Computed values

Measurements on NbN (hexagonal epsilon, P63/mmc) find a shear modulus of 201 GPa (ceramic, 300 K, ultrasonic measurements). Measurements on NbN (ε, hexagonal, P63/mmc) find a Young's modulus of 480 GPa. r2SCAN gives anti-NiAs-type niobium nitride an electronic density of states near the Fermi level (within about 0.2 eV) of 0.301 states/eV per atom, an average band velocity magnitude at EF of 4.226 10⁵ m/s, a G_VRH of 175.9 GPa, a Young's modulus E in the Hill approximation of 446.6 GPa, an elastic constant C11 of 467.2 GPa and an elastic constant C12 of 277.5 GPa.
r2SCAN+rVV10 gives CsCl-type MgPd a calculated band gap Eg of 0.0 eV.
Experiment gives unstrained Zr (P63/mmc) a volume of 23.28 Å³/atom (diffraction). EAM (force field) predicts that alpha-Zr [P63/mmc] (+3% biaxial strain in the (10-10) plane) has an average volume per atom of 24 Å³/atom.
PW91 predicts that HfNb3N4 [R-3m] (remark: doubtful: it includes the strain energy of another functional's geometry) has a formation energy from the elements of -1.4 eV atom⁻¹.
SevenNet-0 (machine-learned potential) gives gallium antimonate [P3121] (remark: without LO-TO splitting) a highest optical phonon frequency at Γ of 803 cm^-1.
GFN1-xTB (tight binding) gives ordered MoS1.75Se0.25 [Cm] (biaxially strained by +0.8% in the (100) plane) (remark: doubtful: it relaxed to a cell whose proportions differ from the given one's by over 8%) an average volume per atom of 18 Å³/atom.
SevenNet-0 (machine-learned potential) gives Mn2Fe3PdNi4 [P4mm] (uniaxial strain ∥ [110]: +1.5%) an average volume per atom of 12 Å³/atom.
r2SCAN gives Si4CGe3 [Amm2] (uniaxial strain ∥ [010]: +0.8%) a calculated band gap Eg of 0.0 eV.
PBE gives ordered CuIn0.5Ga0.5O2 [P-3m1] (biaxially strained by +2.4% in the (10-10) plane) a unit-cell parameter c of 11.93 Å, a ρ_calc of 5.944 g/cm³, an avg. NN distance rNN of 1.944 Å, a min. O–1NN distance of 1.891 Å, a d_max from O to its first coordination shell of 2.122 Å and a strain component in the direction normal to (10-10) of -2.266 %.
Experiment gives SrTiO3 (Pm-3m) a bulk modulus of 176 GPa (tausonite, powder, isothermal, static compression). LDA gives cubic strontium titanate [Pm-3m] a bulk modulus of 201 GPa.
PBE predicts that tantalum hemicarbide [R-3m] (remark: without LO-TO splitting) has a highest optical phonon frequency at Γ of 668 cm^-1.
r2SCAN predicts that Al2AsSb [P3m1] (-1% uniaxial strain along [0001]) has a hole conductivity effective mass (directional harmonic mean) of 0.258 m_0.
SCAN gives BaAg2As2 [I4/mmm] (uniaxial strain ∥ [100]: +3%) an electronic density of states near the Fermi level (within about 0.2 eV) of 0.327 states/eV per atom.
PBEsol gives AgMn3Fe2O8 [R3m] (under 3 GPa) a cell length a of 5.748 Å, a unit-cell parameter c of 15.05 Å, a ρ_calc of 5.928 g/cm³, an avg. NN distance rNN of 1.929 Å and an avg. NN distance at the Ag site (4 neighbors) of 2.102 Å.
r2SCAN predicts that MoAl [Cmmm] has an average volume per atom of 15 Å³/atom.
SevenNet-l3i5 (machine-learned potential) gives TiSi2O6 [C222] (under 2 GPa) an average volume per atom of 16 Å³/atom.
In the lab, BePd (Pm-3m) shows a volume of 11.13 Å³/atom (diffraction). PBE predicts that CsCl-type BePd has an average volume per atom of 11 Å³/atom.
WC gives TiSiC2 [P3m1] a hole conductivity effective mass (directional harmonic mean) of 0.692 m_0.
Experimentally, SiC (P3m1) has a volume of 10.35 Å³/atom (diffraction). PBE predicts that 14H-silicon carbide [P3m1] has an average volume per atom of 11 Å³/atom.
PBE+U gives Rb2Fe6O7 [Pnnm] a net magnetization of 0.0 Bohr magnetons per atom.
PET-OMat-S (machine-learned potential) predicts that rock salt lead selenide [Fm-3m] (biaxially strained by -1.6% in the (001) plane) has a strain energy of 5.861 meV per atom and an average in-plane stress (tensile positive) of -2.067 GPa.
Experiment gives Si0.5Ge0.5 (diamond-type random alloy, Fd-3m) a highest zone-centre phonon of 490 cm⁻¹ (film, 300 K, Raman scattering). PET-OMat-S (machine-learned potential) predicts that wurtzite SiGe [P63mc] (-2.4% biaxial strain in the (0001) plane, other dimensions held) (remark: without LO-TO splitting) has a highest optical phonon frequency at Γ of 417 cm^-1.
r2SCAN gives Ta4VN5 [P-6m2] (biaxially strained by -1.6% in the (0001) plane) an electronic density of states near the Fermi level (within about 0.2 eV) of 0.041 states/eV per atom, a strain energy of 14.37 meV per atom and an average in-plane stress (tensile positive) of -13.88 GPa.
PBE gives YSc2In2N5 [R3m] (remark: doubtful: it includes the strain energy of another functional's geometry) a formation energy from the elements of -1.0 eV atom⁻¹.